Computed values

rSCAN predicts that wurtzite indium antimonide [P6₃mc] has a volume of 35 A^3/atom. Measurements on InSb (F-43m) find a volume of 34.12 Å³/atom (diffraction).
PET-OMAD-S (machine-learned potential) predicts that Li2AgAl [F-43m] has a bulk elastic modulus of 53 GPa.
LDA predicts that InGaAl2Se6 [Cm] has a volume of 27 A^3/atom.
r2SCAN+rVV10 predicts that orthorhombic Mo₃WSe₈ [Pmm2] has a volume of 21 A^3/atom.